Computed values

| Formula | Symmetry | System | Functional | Result | experimental value |
|---|---|---|---|---|---|
| tetragonal ZnSiSb2 | I-42d | - | a fit to the RPA's screening (on r²SCAN's bands) | inverse screening length 1.16 Å⁻¹ | - |
| orthorhombic AcCuSe2 | Pnma | - | r2SCAN | mean atomic volume 25.5 Å³/atom | - |
| HfO2: monoclinic HfO2 with 1 N and 1 Si added, and 1 O removed, in charge state +2, structure 81e163 | - | - | Our DFT code (PBEsol) | energy referenced to the starting point -1.24 eV | - |
| SbO(PO4) | C2/c | - | DD-RSH-CAM | computed DD-RSH-CAM band gap 7.26 eV | - |
| triclinic Pb7PtI16 | P-1 | - | HSE06 | computed smallest direct gap 2.32 eV | - |
| monoclinic zinc thioaluminate (ZnAl2S4) | P21 | - | the Wannier-Mott model (on r²SCAN's masses and permittivity) | Wannier–Mott exciton Rydberg energy Ry* 0.171 eV; Wannier-Mott exciton radius 8.8 Å | - |
| hexagonal KZnP | P-6m2 | - | r2SCAN | volumetric mass density 3.09 g/cc; formation energy with respect to competing phases 7 meV atom⁻¹; energy of cohesion 2.49 eV/atom | - |
| GaP doped to 10^19.45 cm⁻³ with zinc, grown at 950 °C in 10^0 bar of hydrogen with the anion chemical potential a fraction 0.5 of the way from the anion-poor to the anion-rich limit, and subsequently annealed at 550 °C | - | - | Our DFT code (r²SCAN) | log10 p (cm^-3) 19.45; acceptor ionization energy E_A 0.0431 eV; dopant supersaturation -0.415 eV | - |
| Ir6Sn5SiB | P-62m | - | r2SCAN | volumetric mass density 13.15 g/cc; energy of cohesion 5.64 eV/atom; electronic DOS g(E_F) 0.269 per eV per atom | - |
| OFF-framework SiO2 at 355 K and 1 bar | - | 10% SF6, balance N2 | VASP (PBE-D3) | selectivity factor 26.1 | - |
| solid solution of 10 mol% GaAs in GaSb, Be-doped at a level of 10^20.23 cm⁻³, after growth at 700 °C with anion share 0.7 | - | - | Our DFT code (r²SCAN) | log10 p (cm^-3) 20.23; acceptor ionization energy E_A 0.0110 eV; base-10 logarithm of the compensating charge per cubic centimeter 15.1; dopant supersaturation -0.198 eV | - |
| cubic lanthanum hexaboride (LaB6) | Pm-3m | - | r2SCAN | mean atomic volume 10.2 Å³/atom | volume 10.26 Å³/atom (diffraction) |